Within r²SCAN, a random solid solution of Pd2Ge0.476As0.524 (space group P-62m) is found to have an atomic volume of 15.3 Å³/atom. Within r²SCAN+rVV10, ordered Ba0.5Sr0.5Zn (space group R3m) is found to have an atomic volume of 36.3 Å³/atom. Hf3TaC4 (space group R-3m) was studied in r²SCAN, where its atomic volume equals 12.1 Å³/atom. InCrTe4 (space group C2/m) was studied in r²SCAN+rVV10, where its atomic volume equals 28.1 Å³/atom. Within r²SCAN, a random solid solution of CaAu0.5Cu1.5Si2 (space group I4/mmm) is found to have an atomic volume of 16.8 Å³/atom. Within r²SCAN, NaCl-type DyP is found to have an atomic volume of 22.7 Å³/atom. ZnV2O4 (space group I4_1/a) was studied in r²SCAN+U, where its atomic volume equals 10.6 Å³/atom. In the lab, ZnV2O4 (Fd-3m) shows a volume of 10.62 Å³/atom (diffraction). Within r²SCAN, EuCuP (space group P63/mmc) is found to have an atomic volume of 19.4 Å³/atom. Within r²SCAN, Ca3Al2As4 (space group C2/c) is found to have an atomic volume of 24.2 Å³/atom. GaTi3N2 (space group P6_3/mmc) was studied in r²SCAN, where its atomic volume equals 11.8 Å³/atom. A random solid solution of Ag0.508Au0.492 (space group Fm-3m) was studied in r²SCAN, where its atomic volume equals 17.4 Å³/atom. A random solid solution of LaP0.511Sb0.489 (space group Fm-3m) was studied in r²SCAN+rVV10, where its atomic volume equals 31.1 Å³/atom. Within r²SCAN+U, LuV2O6 (space group P-1) is found to have an atomic volume of 11.7 Å³/atom. A random solid solution of Ni1.5Al2.5C3 (space group R-3m) was studied in r²SCAN, where its atomic volume equals 10.9 Å³/atom. GeSb (space group P-3m1) was studied in r²SCAN+rVV10, where its atomic volume equals 27.7 Å³/atom. Within r²SCAN, Zn4B6O13 (space group I-43m) is found to have an atomic volume of 9.0 Å³/atom. In experiments on it, the volume is 9.07 Å³/atom (140 K, diffraction). Within r²SCAN+rVV10, BiCrS2 (space group P2_1/m) is found to have an atomic volume of 21.5 Å³/atom. A random solid solution of Zn0.75Fe0.25Ta2O6 (space group P4_2/mnm) was studied in r²SCAN+U, where its atomic volume equals 11.5 Å³/atom. Within r²SCAN+U, alpha-Sr2CrO4 (space group I4/mmm) is found to have an atomic volume of 13.1 Å³/atom. Experiment gives Sr2CrO4 (Pna21) a volume of 14.80 Å³/atom (diffraction). A random solid solution of V0.5Ta0.5 (space group Im-3m) was studied in r²SCAN, where its atomic volume equals 15.8 Å³/atom. Within r²SCAN, a random solid solution of Sr0.625Ba0.375Cu2O2 (space group I4_1/amd) is found to have an atomic volume of 15.3 Å³/atom. Within r²SCAN+U, a random solid solution of In1.5V0.5O3 (space group R-3c) is found to have an atomic volume of 12.1 Å³/atom. A random alloy of In0.246Ga0.754P (space group F-43m) was studied in r²SCAN+rVV10, where its atomic volume equals 21.3 Å³/atom. Within r²SCAN, SrHo2S4 (space group Pnma) is found to have an atomic volume of 24.3 Å³/atom.